Calculated properties

| formula | symmetry | case | experimental value | method | remark | result |
|---|---|---|---|---|---|---|
| H6 Pd1 Rb2 | #225 | biaxial ε_∥ = -1%, (001) plane | - | PBEsol0 | - | average volume per atom 16.5 Å³ per atom |
| Ta3WTi2C6 | P-3m1 | - | - | PBEsol | without LO-TO splitting | highest Γ-point phonon frequency 704 cm⁻¹ |
| TaTi2SiC4 | P3m1 | -1.5% biaxial strain in the (10-10) plane | - | r2SCAN+rVV10 | - | theoretical band gap E_g 0.00 eV |
| Br4 K2 Mn1 | #139 | - | - | TASK | not the ground state | hole conductivity effective mass (directional harmonic mean) 0.538 m_0; largest atomic spin magnetic moment 4.553 μ_B |
| SiNH6F | R3m | at 1 GPa | - | HSE06+D3 | - | theoretical band gap E_g 6.59 eV |
| As1 Mg2 O6 Y1 | #146 | - | - | PBEsol | - | ΔE_f -2.47 eV atom⁻¹ |
| Fe1 O6 Pb2 Sb1 | #225 | - | - | PBEsol | not the ground state | magnetic moment per atom 0.50 μ_B/atom |
| Fe1 Lu1 N1 Se1 | #123 | - | - | r2SCAN | not the ground state; doubtful | bulk modulus B_0 112 GPa |
| Mo1 Nb2 P5 Ta2 | #187 | under uniaxial strain of -0.75% in the [11-20] direction | - | r2SCAN | - | average volume per atom 15.5 Å³ per atom |
| Cd3 Mg1 S6 Zn2 | #8 | - | - | TPSSh | - | theoretical smallest direct gap 2.473 eV |
| In2 La1 Mg1 Ni2 | #164 | - | - | r2SCAN | - | ρ_calc 6.827 g/cm³; mean nearest-neighbour (NN) spacing 2.769 angstrom; a 4.473 angstrom; lattice constant c 7.164 angstrom; average distance from the In site to its 4 nearest neighbors 2.624 angstrom |
| Ag1 K5 O2 Se1 | #123 | under uniaxial strain of -2% in the [001] direction | - | PBEsol+D3 | doubtful | hole conductivity effective mass (directional harmonic mean) 1.993 m_0 |
| Mo1 N2 Zn1 | #156 | - | - | PBEsol | - | average volume per atom 9.8 Å³ per atom |
| Al1 Na1 Se2 | #164 | - | - | PBEsol+D3(BJ) | - | electron effective mass 0.38 m_0 |
| YFe2C6 | P-31m | - | - | SCAN+rVV10 | - | theoretical band gap E_g 0.00 eV |
| NaMgAsO4 | I-4 | - | - | HSE06 | - | average volume per atom 15.4 Å³ per atom |
| ZrTe | P-6m2 | +2.4% uniaxial strain along [11-20] | - | LAK | - | density of electronic states g(E) within roughly 0.2 eV on either side of the Fermi level 0.134 states/eV per atom |
| Ga4 S1 Se3 | #186 | pressure: 1.5 GPa | - | LDA | - | theoretical smallest direct gap 0.919 eV |
| Er211 (BaEr2CuO5) | #71 | - | - | HSE06 | doubtful | theoretical band gap E_g 2.20 eV |
| Hf1 Pt2 S8 Ti1 | #10 | - | - | rev-vdW-DF2 | - | ΔE_f -0.96 eV atom⁻¹ |
| C15 ZrFe2 | Fd-3m | - | saturation moment per atom 1.07 μB (C15, 4.2 K) | MS2 | - | magnetic moment per atom 1.09 μ_B/atom |
| Co1 In1 Mn2 | #216 | - | - | PBEsol | doubtful | density of electronic states g(E) within roughly 0.2 eV on either side of the Fermi level 0.532 states/eV per atom; mean Fermi velocity ⟨v_F⟩ 1.796 10⁵ m/s; spin polarization P close to the Fermi level 20.06 %; largest atomic spin magnetic moment 3.039 μ_B |
| Fe3 Sn1 | #194 | biaxial ε_∥ = +1%, (10-10) plane | unstrained Fe3 Sn1 (P63/mmc): volume 13.98 Å³/atom (diffraction) | PBEsol | - | average volume per atom 13.3 Å³ per atom |
| Ge1 O8 P2 Sr1 | #12 | biaxial ε_∥ = -1.2%, (001) plane | - | DD-r2SCANH | - | strong-absorption onset (α = 10 μm⁻¹) 9.912 eV; reflectivity at 589 nm 4.924 %; 589 nm refractive index 1.570; k at 589 nm 0.000; 193 nm refractive index 1.651; k at 193 nm 0.000 |
| C24H14N2O2Se2 | #14 | - | - | LDA | - | average volume per atom 9.6 Å³ per atom |
| Cd5 S1 Se5 Zn1 | #156 | biaxial ε_∥ = -1%, (0001) plane | - | HSE06 | - | theoretical band gap E_g 1.54 eV |
| Ga1 Ni1 Se2 | #31 | - | - | BLYP | - | density of electronic states g(E) within roughly 0.4 eV on either side of the Fermi level 0.650 states/eV per atom |
| lanthanum arsenate (LaAsO4) | #88 | - | - | HSE06 | - | electron effective mass 0.50 m_0 |
| SrLaFeSnO6 | Pc | - | - | r2SCAN+rVV10 | not the ground state | ΔE_f -2.68 eV atom⁻¹ |
| As1 K1 Li1 Rb1 | #11 | - | - | HSE06 | - | ΔE_f -0.50 eV atom⁻¹ |
| Cd1 Hg1 Se1 Te4 Zn3 | #6 | under uniaxial strain of -3% in the [010] direction | - | Stillinger-Weber (force field) | - | elastic strain energy 4.031 meV/atom; applied uniaxial stress (σ > 0 for tension) -1.474 GPa |
| Al1 In3 N3 Sb1 | #156 | - | - | MS2 | - | density of electronic states g(E) within roughly 0.2 eV on either side of the Fermi level 0.184 states/eV per atom |